rhombohedral ordered Cs0.5K0.5InF3 (space group R3), +0.8% biaxial strain in the (10-10) plane
functional: GGA-PBEsol
E(ε) − E(0): 0.094 meV/atom
mean biaxial stress (tension positive): 0.310 GPa

monoclinic ordered MgGeP1.5As0.5 (space group Pm), -1% uniaxial strain along [001]
functional: HSE06
V/N: 22.8 Å^3/atom

rhombohedral NaRuBi2O6 (space group R3)
functional: GGA-PBEsol
crystal density: 7.835 g cm⁻³
mean NN distance: 2.064 angstrom
length of lattice vector a: 5.672 angstrom
lattice constant c: 14.56 angstrom
mean distance d_avg of the 6 nearest atoms from the Na site: 2.355 angstrom

La2ScTe (space group Cmme)
functional: HSE06
formation energy per atom: -0.52 eV per atom

monoclinic Pb3Sn3Se5Te (space group C2/m)
functional: r²SCAN
V/N: 29.3 Å^3/atom

trigonal VSn3Se8 (space group P-3m1)
functional: r²SCAN
average DOS within approximately ±0.4 eV of the Fermi level: 0.518 states/eV per atom
spin polarization near EF: 40.45 %
maximum atom-resolved spin moment: 1.471 Bohr magnetons

γ′-TiNi3
functional: r²SCAN
theoretical energy gap: 0.00 eV

delafossite CuGaO2 (space group R-3m), +1.5% uniaxial strain along [11-20]
functional: PET-OMat-S (machine-learned potential)
V/N: 11.5 Å^3/atom
expt.: unstrained CuGaO2 (R-3m): volume = 11.32 Å³/atom (diffraction)

beta-PdCu
functional: GGA-PBEsol
V/N: 13.0 Å^3/atom
expt.: volume = 13.34 Å³/atom (diffraction)

rhombohedral SrSnF6 (space group R-3m)
functional: LDA
remark: doubtful: it includes the strain energy of another functional's geometry
formation energy per atom: -3.28 eV per atom

LiSr2CuO4 (space group P4/mmm)
functional: r²SCAN
electron effective mass m*: 1.24 m0

hexagonal Hf3Ti3Ge2Si (space group P-62m)
functional: BEEF-vdW
average DOS within approximately ±0.2 eV of the Fermi level: 0.514 states/eV per atom

rhombohedral Ta3MoC4 (space group R-3m)
functional: r²SCAN+SOC
average DOS within approximately ±0.2 eV of the Fermi level: 0.354 states/eV per atom

rhombohedral ordered Cd0.2Hg0.4Zn0.4Se (space group R3m)
functional: LDA
remark: doubtful: it includes the strain energy of another functional's geometry
formation energy per atom: -0.35 eV per atom

trigonal W2TiSiC4 (space group P3m1)
functional: GGA-PBEsol
average DOS within approximately ±0.2 eV of the Fermi level: 0.458 states/eV per atom
G_VRH: 60.58 GPa
VRH Young's modulus: 166.4 GPa
elastic stiffness coefficient c11: 305.1 GPa
elastic stiffness coefficient c12: 169.0 GPa
elastic stiffness coefficient c13: 169.8 GPa

rhombohedral Sr2PtCd (space group R3m)
functional: PET-MAD-S 1.6 (machine-learned potential)
elastic stiffness coefficient c44: 13.91 GPa
νH: 0.348
polycrystalline longitudinal sound velocity: 3.026 km/s
shear sound speed (polycrystalline): 1.460 km/s
Debye temperature from elastic wave velocities: 147.5 K

orthorhombic perovskite YGaO3
functional: MACE-MPA-0+D3(BJ) (machine-learned potential)
V/N: 11.2 Å^3/atom

CaBF5 (space group Pmn21)
functional: rSCAN
remark: doubtful: it includes the strain energy of another functional's geometry
formation energy per atom: -3.55 eV per atom

B2 InTe, at 6 GPa
functional: mBEEF
theoretical energy gap: 0.00 eV
expt.: InTe (I4/mcm) at ambient pressure: band gap = 0.22 eV (polycrystal, optical absorption)

SnSeTe, ultrathin sheet
functional: r²SCAN+rVV10
work function: 5.60 eV

TeSe3O (space group P1), -1.5% biaxial strain in the (001) plane
functional: GGA-PBEsol
remark: doubtful
hole conductivity effective mass (directional harmonic mean): 0.733 m0

trigonal SnPt2S2Se4 (space group P3m1), +1.5% uniaxial strain along [0001]
functional: rev-vdW-DF2
average DOS within approximately ±0.2 eV of the Fermi level: 0.131 states/eV per atom
E(ε) − E(0): 0.204 meV/atom
uniaxial tensile stress (negative in compression): 0.328 GPa

hexagonal ScMnSnN (space group P-6m2)
functional: GGA-PBEsol
average DOS within approximately ±0.2 eV of the Fermi level: 0.468 states/eV per atom
spin polarization near EF: -32.96 %
maximum atom-resolved spin moment: 2.981 Bohr magnetons

monoclinic Pd2Cu2Sn (space group C2/m)
functional: r²SCAN
R(589 nm): 59.96 %
refractive index at a wavelength of 589 nm: 1.582
extinction coefficient at 589 nm: 3.022
refractive index at a wavelength of 193 nm: 1.537
extinction coefficient at 193 nm: 1.719